| crystal | space group | system | theory | result | expt. |
|---|---|---|---|---|---|
| ScInSi2O7 | C2 | - | PBE | mean atomic volume 12.1 Å3/atom | - |
| Sr3P4 | Fdd2 | +4.5% axial strain in the [001] direction | PET-OMAD-S (machine-learned potential) | mean atomic volume 25.7 Å3/atom | unstrained Sr3P4 (Fdd2): volume 25.90 Å³/atom (diffraction) |
| NbTi2HfSi8 | Amm2 | - | PET-OMAD-S (machine-learned potential) | formation energy -0.63 eV/atom | - |
| Al2GeSiO7 | Cm | - | revPBE | theoretical lowest direct bandgap 3.832 eV | - |